mTASK predicts that P2Se5 in P21/c (on the r2SCAN+rVV10 structure) has a calculated band gap of 1.95 eV. LAK gives NaCl-type barium selenide an energy of formation of -2.33 eV/atom. Experimentally, BaSe (Fm-3m) has a formation enthalpy of -89 kcal/mol (298.15 K). optB88-vdW gives nickel(II) sulfate in Cmcm a calculated least direct gap of 1.31 eV. HSE06 hybrid DFT gives diindium tritelluride in Imm2 (using the r2SCAN-rVV10 relaxed structure) a calculated band gap of 0.90 eV. As measured, In2Te3 (F-43m) has a band gap of 1.0 eV (298 K). RPBE predicts that Fe4O5 in Cmcm has an energy of formation of -0.99 eV/atom. B3LYP predicts that C14 Ru2Gd has a volume of 18.6 Å³/atom. MS2 gives beta-lithium aluminide in Fd-3m an energy of formation of -0.22 eV/atom. In the lab, it shows a formation enthalpy of -48.6 kJ/mol (experimental value quoted from Barin's thermochemical tables). PBE+D3 predicts that Heusler SnMnNi2 has an energy of formation of -0.19 eV/atom. Experimentally, it has a formation enthalpy of -119 kJ/mol (give or take 0.03, by high-temperature direct reaction calorimetry). r2SCAN+D3 gives baryte (barium sulfate) an energy of formation of -2.50 eV/atom. In experiments on BaSO4 (Pnma), the formation enthalpy is -2.544 eV/atom (barite, 298 K). vdW-DF3-opt2 predicts that mercury(I) sulfate in P2/c has a volume of 17.0 Å³/atom. When Hg2SO4 (P2/c) is measured, the volume is 16.61 Å³/atom (diffraction). rVV10, Reuss's bound, as under hydrostatic pressure gives 2H-MoSe2 in P63/mmc a bulk modulus of 41 GPa. Experimentally, it has a bulk modulus of 45.7 GPa (2H, high-pressure X-ray diffraction). r2SCAN+D3 gives Ba4NaSb3O12 in Im-3m a lattice constant a of 8.269 Å. In experiments on Ba4NaSb3O12 (Im-3m), a = 8.221 Å (cubic).